Computed values

As measured, Fe3PO7 (R3m) has a volume of 11.54 Å³/atom (diffraction). At the SevenNet-0 (machine-learned potential) level, grattarolaite (Fe3PO7) (R3m) (remark: not the ground state) shows an atomic volume of 12.1 Å³ per atom.